rutile stannic oxide by PET-OMAD-S (machine-learned potential) -> C44 87.47 GPa, VRH Poisson's ratio 0.381, aggregate compressional wave velocity VP 5.980 km/s, shear sound speed (polycrystalline) 2.619 km/s, Debye temperature (elastic) 382.7 K; vs measured: C44 = 103.1 GPa (single crystal, 300 K), Poisson's ratio = 0.294 (rutile, 298 K, Hill average from single-crystal constants, ultrasonic pulse), longitudinal speed of sound = 6.91 km/s (rutile, polycrystal), transverse speed of sound = 3.809 km/s (single crystal, Voigt-Reuss-Hill average of ultrasonic elastic constants), Debye temperature = 563 K (rutile)
ordered GaP0.5As0.5 (P3m1), fixed Al2PAs cell by PET-OMat-S (machine-learned potential) -> C44 35.23 GPa, VRH Poisson's ratio 0.245, aggregate compressional wave velocity VP 5.190 km/s, shear sound speed (polycrystalline) 3.017 km/s, Debye temperature (elastic) 354.8 K
otavite (cadmium(II) carbonate) by CHGNet 0.3.0 (machine-learned potential) -> C44 23.25 GPa, VRH Poisson's ratio 0.376, aggregate compressional wave velocity VP 4.818 km/s, shear sound speed (polycrystalline) 2.152 km/s, Debye temperature (elastic) 314.8 K
ordered Ge0.5Sn0.5O (P4mm) by PET-OMat-S (machine-learned potential) -> C44 31.26 GPa
RuMoGeSi3 (P4mm) by PET-OMat-S (machine-learned potential) -> C44 100.9 GPa, VRH Poisson's ratio 0.347
ordered Mg0.5Zn0.5Te (P-4m2) by PET-OMat-S (machine-learned potential) -> C44 21.43 GPa, VRH Poisson's ratio 0.314, aggregate compressional wave velocity VP 3.664 km/s, shear sound speed (polycrystalline) 1.907 km/s, Debye temperature (elastic) 200.0 K
CoBi2GeO6 (R3) by PET-OMat-S (machine-learned potential) -> C44 34.03 GPa
ordered MnSi0.25Ge0.75 (R3) by PET-OMat-S (machine-learned potential) -> C44 82.65 GPa
Ag2CoSn (P4/nmm) by PET-OMat-S (machine-learned potential) -> C44 23.23 GPa
HfTaGe2 (P4/mmm) by MACE-MPA-0 (machine-learned potential) -> C44 23.31 GPa, VRH Poisson's ratio 0.332, aggregate compressional wave velocity VP 4.207 km/s, shear sound speed (polycrystalline) 2.111 km/s, Debye temperature (elastic) 265.6 K
B2 NiAl (Pm-3m) by DFT-PBEsol -> C44 129.1 GPa, VRH Poisson's ratio 0.305, aggregate compressional wave velocity VP 6.769 km/s, shear sound speed (polycrystalline) 3.586 km/s, Debye temperature (elastic) 525.3 K; vs measured: C44 = 112 GPa (B2, single crystal, 298 K), Poisson's ratio = 0.31 (single crystal, aggregate average of measured single-crystal constants)
BaTiTe3 (P63/mmc) by SevenNet-l3i5 (machine-learned potential) -> C44 4.86 GPa, VRH Poisson's ratio 0.404, aggregate compressional wave velocity VP 2.849 km/s, shear sound speed (polycrystalline) 1.142 km/s, Debye temperature (elastic) 122.1 K
CuO (copper(II) oxide) (Fm-3m) by DFT-PBE -> C44 49.15 GPa, VRH Poisson's ratio 0.409, aggregate compressional wave velocity VP 5.701 km/s, shear sound speed (polycrystalline) 2.233 km/s, Debye temperature (elastic) 355.0 K; vs measured: CuO (C2/c): Poisson's ratio = 0.31 (polycrystal, measured elastic data extrapolated to full density), Debye temperature = 390 K (calorimetric, low-temperature heat capacity)
trigonal tellurium by PBE+D3(BJ) (remark: doubtful) -> C44 48.38 GPa, VRH Poisson's ratio 0.229, aggregate compressional wave velocity VP 3.236 km/s, shear sound speed (polycrystalline) 1.918 km/s, Debye temperature (elastic) 199.6 K; vs measured: C44 = 31.4 GPa (trigonal, single crystal), Poisson's ratio = 0.33 (hexagonal), longitudinal speed of sound = 2.61 km/s, transverse speed of sound = 1.41 km/s (polycrystal, 98% dense, ultrasonic pulse-echo), Debye temperature = 153 K (trigonal)
Cu6PtRh (P-6m2) by MACE-MPA-0 (machine-learned potential) -> C44 40.39 GPa
Sc3Y2N5 (R-3m) by PET-OMat-S (machine-learned potential) -> C44 128.4 GPa, VRH Poisson's ratio 0.200, aggregate compressional wave velocity VP 8.353 km/s, shear sound speed (polycrystalline) 5.114 km/s, Debye temperature (elastic) 718.7 K